Calculated properties

crystal  space group  method  atomic volume [A^3/atom]  observed
η-Ti3NiAl2N  -  r2SCAN  12.9  volume 13.12 Å³/atom (diffraction)
monoclinic SmTiO3Cl  #12  r2SCAN  15.5  volume 15.44 Å³/atom (diffraction)
Ti2AuAl  P4/mmm  r2SCAN  16.3  -
ScZr2Sn  P4/mmm  r2SCAN  22.3  -